Calculated properties

Q: What does HSE06 give for MnSe2 (space group P-3m1) (spins up-up-down)?
A: The net magnetization is 0.35 μ_B/atom.
In experiments on MnSe2 (P-3m1), the saturation moment per atom is 1.3 μB (monolayer, film, approximate, MBE-grown on GaSe-seeded GaAs).

Task: estimate the MGGAC result for monoclinic Fe2Pt intermetallic (space group C2/m).
Answer: net magnetization 2.08 μ_B/atom

Q: What does HSE06 give for ZnVAlO4 (space group Imma) (spins alternating (110) planes)?
A: The net magnetization is 0.00 μ_B/atom.

Task: estimate the PBEsol result for orthorhombic Hf2FeGe (hafnium iron germanide) (space group Cmcm).
Answer: net magnetization 0.11 μ_B/atom

Q: What does WC give for cubic VAu3 intermetallic (space group Pm-3m) (noncoplanar tetrahedral spin state)?
A: The net magnetization is 0.00 μ_B/atom.

Task: estimate the r²SCAN result for tetragonal ordered MnAl0.5Ga0.5 (space group P4/mmm).
Answer: net magnetization 1.33 μ_B/atom

Q: What does rev-vdW-DF2 give for rhombohedral Hf2VS6 (hafnium vanadium sulfide) (space group R-3) (under biaxial strain of +3% in the (0001) plane)?
A: The net magnetization is 0.11 μ_B/atom.

Q: What does WC give for WMnFeZn (space group F-43m)?
A: The net magnetization is 0.22 μ_B/atom.

Task: estimate the PBEsol result for rhombohedral Sc4RhCo2Hg intermetallic (space group R-3m) (under biaxial strain of -1.2% in the (0001) plane).
Answer: net magnetization 0.04 μ_B/atom

Q: What does LDA+U give for cubic perovskite thallium manganese trifluoride (+2% [001] uniaxial strain)?
A: The net magnetization is 0.00 μ_B/atom.

Task: estimate the HISS result for tetragonal Fe2PtB2 (iron platinum boride) (space group P4/mbm) (lattice fixed to that of Fe2NiB2).
Answer: net magnetization 1.07 μ_B/atom

Q: What does r²SCAN give for tetragonal Ba3Ni2O6 (barium nickel oxide) (space group I4/mmm)?
A: The net magnetization is 0.18 μ_B/atom.

Q: What does vdW-DF-C09 give for B20 manganese silicide?
A: The net magnetization is 0.48 μ_B/atom.
When it is measured, the saturation moment per atom is 0.2 μB (cubic B20, single crystal, SQUID magnetometry).

Task: estimate the PBEsol result for tetragonal Dy2O2Sb (space group I4/mmm).
Answer: net magnetization 1.97 μ_B/atom

Q: What does r²SCAN give for monoclinic YFeIn intermetallic (space group C2/m) (at a pressure of 2 GPa)?
A: The net magnetization is 0.38 μ_B/atom.

Q: What does MGGAC give for tetragonal BrCs2I5V (space group I4mm)?
A: The net magnetization is 0.11 μ_B/atom.

Task: estimate the vdW-DF2 result for MoIr2Co (space group Amm2).
Answer: net magnetization 0.17 μ_B/atom

Task: estimate the TASK result for tetragonal Na2MnSnTe4 (sodium manganese tin telluride) (space group P-4).
Answer: net magnetization 0.00 μ_B/atom

Task: estimate the r2SCAN+rVV10 result for Co5CuAl4 (space group P4/mmm) (at 2.5 GPa).
Answer: net magnetization 0.16 μ_B/atom

Q: What does r²SCAN give for ZnNi3 (space group I4/mmm) (on the lattice of NbNi3)?
A: The net magnetization is 0.42 μ_B/atom.

Task: estimate the r²SCAN result for monoclinic ordered MnP0.25As0.75 (space group Pm) (+2.4% [001] uniaxial strain).
Answer: net magnetization 1.05 μ_B/atom

Q: What does OFR2 give for rhombohedral IrCo4NiGa2 intermetallic (space group R-3m)?
A: The net magnetization is 0.87 μ_B/atom.

Task: estimate the r2SCAN+rVV10 result for VPt3 (space group P63/mmc) (spins alternating (0001) planes).
Answer: net magnetization 0.00 μ_B/atom
When VPt3 (Pm-3m) is measured, the saturation moment per atom is 0.025 μB (4.2 K, high-field magnetization to 150 kOe).

Q: What does PBEsol+SOC give for rhombohedral copper metagermanate (space group R3c)?
A: The net magnetization is 0.20 μ_B/atom.